{"formula": "AlB2-type YB2", "sg": "P6/mmm", "case": "+2% biaxial strain in the (0001) plane, other dimensions held", "xc": "PBE", "mean NN distance [Å]": 2.206, "shortest B–neighbor distance in the first coordination shell [Å]": 1.941, "longest center-to-vertex distance in the B coordination polyhedron [Å]": 1.941}
{"formula": "cubic BiCl6Tl3", "sg": "Fm-3m", "xc": "PBEsol", "atomic volume [Å^3/atom]": 35.0}
{"formula": "L12 Al3Lu", "xc": "PBE+D3(BJ)", "mean carrier speed at the Fermi energy [10⁵ m/s]": 7.022}
{"formula": "hexagonal diamond silicon", "xc": "GFN1-xTB (tight binding)", "θD from elastic constants [K]": 544.1, "lab value": "Si (phase not stated): Debye temperature 658 K (1 to 100 K, calorimetric)"}
{"formula": "rhombohedral lutetium tantalate", "sg": "R-3m", "xc": "PBE", "mh* (harmonic average over directions) [mₑ]": 0.766}
{"formula": "trigonal ordered AlAs0.5Sb0.5", "sg": "P3m1", "case": "uniaxial strain ε = +1% along [1-100]", "xc": "PBE+D3", "mh* (harmonic average over directions) [mₑ]": 0.232, "strain energy per atom [meV/atom]": 0.736, "uniaxial tensile stress (negative in compression) [GPa]": 0.883}
{"formula": "orthorhombic HfPtSi", "sg": "Pnma", "case": "uniaxial strain ε = -3% along [001]", "xc": "PBEsol", "atomic volume [Å^3/atom]": 15.7, "lab value": "unstrained HfPtSi (Pnma): volume 15.91 Å³/atom (diffraction)"}
{"formula": "trigonal Ge2S5SbSc", "sg": "P3m1", "xc": "LDA", "formation energy per atom [eV atom⁻¹]": -0.81}
{"formula": "NiCu2Al", "sg": "P2/m", "xc": "PBE", "formation energy per atom [eV atom⁻¹]": -0.24}
{"formula": "CdZnS2", "sg": "P3m1", "case": "+1% biaxial strain in the (0001) plane", "xc": "PBEsol", "strain energy per atom [meV/atom]": 1.276, "average in-plane stress (tensile positive) [GPa]": 1.104}
{"formula": "trigonal GeSn5", "sg": "P3m1", "case": "uniaxial strain ε = -4.5% along [0001]", "xc": "PBEsol", "unit-cell edge length a [Å]": 4.578, "cell length c [Å]": 10.61, "calculated density [g/cc]": 5.745, "mean NN distance [Å]": 2.716, "shortest Ge–neighbor distance in the first coordination shell [Å]": 2.615, "longest center-to-vertex distance in the Ge coordination polyhedron [Å]": 2.726}
{"formula": "monoclinic Ge2N4Si", "sg": "Pm", "xc": "PBE", "Si-site bond length averaged over the 4 nearest neighbours [Å]": 1.777}